Calculations on monoclinic InSc3N4 (C2/m, #12) with DFT (PBE) yield a mean separation ⟨d⟩ between scandium and its 6 closest neighbors of 2.266 Å.
With MACE-MPA-0 (machine-learned potential), we obtain for P_S in rhombohedral Hg2STe (R3m, #160) (site fraction 1/7) a substitution energy E_sub of 0.63 eV.
Measurements on ZnO (F-43m) find a band gap of 3.27 eV (zinc blende). Calculations on B3 ZnO with HSE06@PBE yield a calculated lowest direct bandgap of 2.445 eV.
Calculations on the (110) surface of tetrataenite (FeNi) (7.0 Å slab) with WC (remark: doubtful) yield a spin polarization ratio near the Fermi energy of -61.88 %.
Calculations on the orthorhombic GeSiO4 (100) surface (Cmmm, #65) (15.3 Å slab) with PBEsol+D3(BJ) (remark: doubtful: it includes the strain energy of another functional's geometry) yield a specific surface energy of 1.84 J m-2.
With PBE+D3(BJ), we obtain for Sb_Te in hexagonal MoTiS2Te2 (P-6m2, #187) (site fraction 1/8) a DOS near EF (about ±0.4 eV) of 0.608 states/eV per atom, a spin polarization ratio near the Fermi energy of 11.75 %, a total magnetization of the cell of 1.059 μB and a maximum local spin moment of 0.214 μB.
With DFT (PBE), we obtain for the D022 Al3Ti (100) surface (7.6 Å slab) (remark: doubtful: it includes the strain energy of another functional's geometry) a specific surface energy of 1.78 J m-2.
With PBEsol+D3(BJ), we obtain for the tetragonal GaIn2P3 (100) surface (I-4m2, #119) (10.1 Å slab) a calculated Eg of 0.89 eV.
When Lu (P63/mmc) is measured, the volume is 29.69 Å³/atom (diffraction). With DFT (PBE), we obtain for hexagonal Lu (P6_3/mmc, #194) an atomic volume of 29.1 Å^3/atom.
Calculations on N_C (site 5 of 8) in rhombohedral MoSi7C8 (R3m, #160) (4.17% N doping) with r2SCAN meta-GGA yield a cell parameter a of 3.079 Å, a c of 61.98 Å, an average distance from the dopant site to its 4 nearest neighbors of 1.912 Å and a ΔV_atom/V_atom of -0.468 %.
With DFT (PBEsol), we obtain for the trigonal Al2GaSb3 (11-20) surface (P3m1, #156) (10.9 Å slab) an electron affinity of 4.31 eV.
Calculations on the hexagonal V3S4 (0001) surface (P6_3/m, #176) (4.8 Å slab) with DFT (PBEsol) yield a specific surface energy of 1.13 J m-2.
Calculations on Al_Si (site 5 of 5) in trigonal SnSi5C6 (P3m1, #156) (site fraction 1/15) with DFT (PBE) yield a substitution energy E_sub of 0.81 eV.
Measurements on NbCsO3 (P21/c) find a volume of 18.67 Å³/atom (diffraction). With DFT (PBEsol), we obtain for cubic perovskite NbCsO3 an atomic volume of 13.8 Å^3/atom.
With rVV10, we obtain for the monoclinic BiSb (010) surface (P2_1/m, #11) (11.2 Å slab) an ionization energy of 4.62 eV.
As measured, BaO (Fm-3m) has a bulk modulus of 75.4 GPa (rock salt, 298 K, adiabatic, Hill average of single-crystal constants, ultrasonic pulse). Calculations on rock-salt BaO (Fm-3m, #225) with PBE+D3(BJ) yield a bulk modulus of 71 GPa.
With r²SCAN+rVV10, we obtain for A15 OsMo3 (Pm-3n, #223) a DOS near EF (about ±0.4 eV) of 0.900 states/eV per atom.
With DFT-LDA, we obtain for V_Al[0] in trigonal AlIn2P2Sb (P-3m1, #164) (simulation box of 24 atoms) a DOS near EF (about ±0.4 eV) of 0.407 states/eV per atom.
Calculations on the WC-type TaC (11-20) surface (6.1 Å slab) with DFT (PBE) yield a calculated Eg of 0.00 eV.
Calculations on tetragonal Ca4SiI2Br2 (P-42m, #111) with DFT-LDA yield an atomic volume of 36.0 Å^3/atom.
With PBE+D3, we obtain for the orthorhombic AlBa2Sb (010) surface (Amm2, #38) (10.5 Å slab) (remark: doubtful: it includes the strain energy of another functional's geometry) a specific surface energy of 0.72 J m-2.
Calculations on the B1 MgSe (001) surface (8.2 Å slab) with DFT (PBE) yield an electron affinity of 3.71 eV.
With DFT (PBEsol), we obtain for V_C[0] (site 1 of 2) in rhombohedral Hf4C3N (R-3m, #166) (simulation box of 32 atoms) a DOS near EF (about ±0.4 eV) of 0.204 states/eV per atom.
Calculations on the trigonal MgSiN2 (11-20) surface (P3m1, #156) (7.8 Å slab) with PBE0@PBE yield an electron affinity of 2.40 eV.
Calculations on the tetragonal AlCo2Ti (110) surface (P4/mmm, #123) (8.3 Å slab) with DFT (PBE) yield a WF of 4.47 eV.
With DFT-LDA, we obtain for a neutral Al vacancy in AlB2N3 (Cmc21) (48-atom cell) a calculated largest Eg near the Fermi energy of 3.919 eV and a calculated electronic gap between occupied and empty levels of 0.000 eV.
Calculations on the B2 CoGa (110) surface (Pm-3m, #221) (4.1 Å slab) with WC (remark: doubtful) yield a DOS near EF (about ±0.2 eV) of 1.511 states/eV per atom.
Calculations on the orthorhombic Nb2CN (010) surface (Pmmn, #59) (8.8 Å slab) with DFT (PBE) (remark: doubtful: it includes the strain energy of another functional's geometry) yield a specific surface energy of 1.24 J m-2.
With DFT (PBE), we obtain for the trigonal CuAuI2 (11-20) surface (P3m1, #156) (4.4 Å slab) an average distance from each atom to its closest neighbor of 2.569 Å, a film thickness (nucleus to nucleus) of 2.744 Å and a smallest interatomic separation of 2.531 Å.
Calculations on a sheet of tetragonal ZnPbO2 (P4mm, #99) (4 monolayers) with r²SCAN+rVV10 (remark: doubtful) yield an electron affinity of 4.16 eV.
With PET-OMAD-S (machine-learned potential), we obtain for the hexagonal MoHfN2 (11-20) surface (P-6m2, #187) (8.9 Å slab) a specific surface energy of 1.66 J m-2.
When SiO2 (phase not stated) is measured, the mean surface energy is 0.287 J/m² (surface free energy in vacuo). Calculations on the alpha-cristobalite SiO2 (100) surface (10.2 Å slab) with DFT-LDA (remark: doubtful: it includes the strain energy of another functional's geometry) yield a specific surface energy of 2.09 J m-2.